Simulation summary

SnZn$_{3}$Co$_{4}$ (I4/mmm, tetragonal) | SevenNet-0 (machine-learned potential) | cell volume per atom 12.9 Å³/atom
Sn$_{5}$SSe$_{3}$Te (I4mm, tetragonal), at 1.5 GPa | GAM | cell volume per atom 30.7 Å³/atom
Ga$_{2}$MnS$_{2}$Se$_{2}$ (P1, triclinic) | GGA-PBEsol | cell volume per atom 22.6 Å³/atom
PdTe (P63mc) | rSCAN | cell volume per atom 26.4 Å³/atom [experiment: PdTe (P63/mmc): volume = 21.17 Å³/atom (diffraction)]
Ni3In (I4/mmm) | OFR2 | cell volume per atom 12.5 Å³/atom
InAgSe$_{2}$ (Fdd2, orthorhombic) | PET-OMat-S (machine-learned potential) | cell volume per atom 29.0 Å³/atom [experiment: InAgSe2 (I-42d): volume = 27.27 Å³/atom (diffraction)]
Te$_{3}$As$_{4}$ (R$\bar{3}$m, rhombohedral), ε_[0001] = -3%, uniaxial | rev-vdW-DF2 | cell volume per atom 25.7 Å³/atom
GaMgLa (P6$_{3}$/mmc, hexagonal) | r2SCAN+D3(BJ) | cell volume per atom 25.5 Å³/atom [experiment: GaMgLa (P-62m): volume = 25.56 Å³/atom (diffraction)]